When CsNbI<sub>3</sub> (space group P6<sub>3</sub>/mmc) is calculated with HSE06, the theoretical bandgap is 2.25 eV.

We ran r2SCAN+rVV10 on AgAuBr4 (space group I4/mcm) and found that its atomic volume is 26.9 Å³/atom.

Experimentally, HgF2 (Fm-3m) has a volume of 14.17 Å³/atom (diffraction). We ran r2SCAN+rVV10 on HgF<sub>2</sub> (space group Pnma) and found that its atomic volume is 12.7 Å³/atom.

We ran r2SCAN on K<sub>8</sub>Cu<sub>3</sub>O<sub>8</sub> (space group C2/m) and found that its largest atomic magnetic moment is 0.54 μB, its J<sub>s</sub> is 0.00 T and its energy gain of the FM state over the most stable alternative spin configuration is -1 meV per magnetic atom.

When CaHBr (space group P4/nmm) is calculated with r2SCAN+rVV10, the layer exfoliation energy is 16.9 meV Å⁻², the monolayer ionization potential is 7.11 eV, the net sheet magnetisation of a free-standing layer is 0 μB per nm², the theoretical smallest direct bandgap minus fundamental bandgap of an isolated layer is 0.00 eV and the theoretical band gap shift of the free-standing single layer relative to the bulk is 0.24 eV.

When BaBiO<sub>2</sub>I (space group P4/mmm) is calculated with HSE06, the theoretical bandgap is 1.98 eV.

We ran r2SCANh on Cr2F9 (space group P1) and found that its theoretical E<sub>g</sub>^dir is 0.57 eV and its calculated density is 3.31 g/cm^3.

We ran PBE on Nb<sub>2</sub>RuPdSn<sub>2</sub> (space group I-42d) and found that its calculated density is 8.66 g/cm^3 and its cohesive energy per atom is 5.43 eV atom⁻¹.

We ran r2SCAN on ScZrGe3 (space group Pmmn) and found that its atomic volume is 18.6 Å³/atom.

When Zn<sub>7</sub>Ga<sub>6</sub> (space group R-3) is calculated with LDA, the E<sub>form</sub> is 0.06 eV atom⁻¹.

When SrMn(AsO<sub>4</sub>)<sub>2</sub> (space group P-3) is calculated with r2SCAN+U, the theoretical E<sub>g</sub>^dir is 2.48 eV.

We ran r2SCAN+U on FeHPO<sub>3</sub> (space group Pmn2<sub>1</sub>) and found that its net spin moment is 0.00 Bohr magnetons per atom.

When YTh<sub>2</sub>SiN<sub>5</sub> (space group P-4c2) is calculated with r2SCAN, the theoretical E<sub>g</sub>^dir is 2.15 eV.

We ran r2SCAN on Li3NiH6 (space group Fm-3m) and found that its H s component of N(E<sub>F</sub>) is 0.045 per eV per atom of any kind.

We ran r2SCAN on YbYAs (space group I4/mmm) and found that its atomic volume is 25.7 Å³/atom.

When Bi6Cd3Te2Cl8 (space group C2/m) (no spin) is calculated with r2SCAN+rVV10, the theoretical E<sub>g</sub>^dir is 1.30 eV.

When Cs<sub>3</sub>FeCl<sub>5</sub> (space group Cmcm) is calculated with r2SCAN+U, the largest atomic magnetic moment is 3.57 μB, the J<sub>s</sub> is 0.00 T and the energy gain of the FM state over the most stable alternative spin configuration is -2 meV per magnetic atom.

When BC<sub>3</sub> (space group R-3m) is calculated with rev-vdW-DF2, the E<sub>form</sub> is 0.19 eV atom⁻¹.

We ran r2SCAN on LiLaB2O5 (space group C2221) and found that its atomic volume is 11.1 Å³/atom.

Measurements on Sc7As3 (tetragonal, I4/mcm) find a density of 4.31 g/cm³ (X-ray density, X-ray diffraction). When Sc<sub>7</sub>As<sub>3</sub> (space group P6<sub>3</sub>mc) is calculated with PBE, the calculated density is 4.25 g/cm^3, the energy relative to the most stable decomposition products is 13 meV per atom, the cohesive energy per atom is 4.66 eV atom⁻¹ and the total DOS at the Fermi energy is 0.86 per eV per atom.

Experimentally, InF3 (R-3c) has a volume of 15.19 Å³/atom (diffraction). We ran r2SCAN on InF<sub>3</sub> (space group R-3c) and found that its atomic volume is 14.8 Å³/atom.

Measurements on CsH (Fm-3m) find a formation enthalpy of -13.5 kcal/mol (rock-salt). When rock salt CsH is calculated with r2SCAN+rVV10, the E<sub>form</sub> is -0.29 eV atom⁻¹.

When Na<sub>3</sub>LiGe<sub>2</sub>O<sub>6</sub> (space group P2<sub>1</sub>) is calculated with HSE06, the theoretical bandgap is 5.05 eV.

When Tl2Ag2SnS4 (space group Ibam) is calculated with r2SCAN+rVV10, the E<sub>form</sub> is -0.38 eV atom⁻¹.

When LiBaAs (space group P-6m2) is calculated with DD-RSH-CAM with spin-orbit coupling, the theoretical bandgap is 1.32 eV.

We ran derived from G0W0 from HSE06 on Li<sub>9</sub>(CN<sub>2</sub>)<sub>4</sub>(N<sub>3</sub>) (space group I-4) and found that its band gap increase from HSE06 to G0W0 is 1.98 eV.

When Na<sub>2</sub>CdGeSe<sub>4</sub> (space group I-42m) is calculated with r2SCAN+rVV10, the atomic volume is 28.3 Å³/atom.

We ran r2SCAN+rVV10 on Ti<sub>2</sub>TaTc (space group P4mm) and found that its net spin moment is 0.34 Bohr magnetons per atom.

In experiments on CsSbF6 (R-3), the volume is 18.62 Å³/atom (diffraction). We ran PBE on CsSbF<sub>6</sub> (space group R-3) and found that its atomic volume is 20.6 Å³/atom.

When CsGaGe2Te6 (space group P1) is calculated with HSEsol, the theoretical bandgap is 1.64 eV.

When V<sub>5</sub>MoSi<sub>2</sub> (space group P4<sub>2</sub>/nnm) is calculated with PBE, the atomic volume is 13.3 Å³/atom.

We ran r2SCAN+D4 on CuBr (space group P6<sub>3</sub>/mmc) and found that its net spin moment is 0.00 Bohr magnetons per atom.